At the revTPSS level, WFe3Si2 (P4/mmm) (+1.5% [100] uniaxial strain, lateral dimensions fixed) shows an electronic DOS in a window of about ±0.2 eV centered on the Fermi energy of 0.468 states/eV per atom.
At the PET-OMat-S (machine-learned potential) level, WCuPtNi (I-4m2) shows a formation enthalpy of 0.0 eV atom⁻¹.
According to TASK, In2Al3PAs4 (I-4m2) has a calculated band-gap energy of 2.1 eV.
According to DFT-LDA, CsK2TlCl4 (P2/m) (+2.4% biaxial strain in the (001) plane, other dimensions held) has an elastic strain energy of 4.661 meV atom⁻¹ and a direction-averaged in-plane stress σ_ip (positive for tension) of 1.061 GPa.
According to r2SCAN meta-GGA, SrC2-II (C2/c) has a cell volume per atom of 19 Å³/atom. When it is measured, the volume is 19.25 Å³/atom (diffraction).
At the HSE06 hybrid DFT level, Al2B3P4Sb (R3m) (lattice fixed to that of Al2B3P4As) shows a calculated E_g (direct) of 2.002 eV.
At the r2SCAN meta-GGA level, CsI2 (C2/m) (biaxial ε_∥ = -2%, (100) plane) shows a cell volume per atom of 54 Å³/atom.
According to DFT (PBEsol), BeMg3Te4 (Cm) (-1.5% [010] uniaxial strain, lateral dimensions fixed) has an elastic strain energy of 1.325 meV atom⁻¹ and a σ_uniaxial (tensile > 0) of -0.949 GPa.